Computed values

Within PBEsol, Mo2O3S3 (#12) (at 7.5 GPa) is found to have an average volume per atom of 17.7 A^3/atom.
CuAl2-type NiZr2 was studied in r2SCAN, where its average volume per atom equals 18.3 A^3/atom. In experiments on it, the volume is 18.32 Å³/atom (diffraction).
Within PBE+D3(BJ), Bi4O3S3 (#5) is found to have an average volume per atom of 20.7 A^3/atom.
Within PET-OMAD-S+D3(BJ) (machine-learned potential), BaTiO3 (Amm2) is found to have an average volume per atom of 12.4 A^3/atom. Experimentally, BaTiO3 (Amm2) has a volume of 12.87 Å³/atom (diffraction).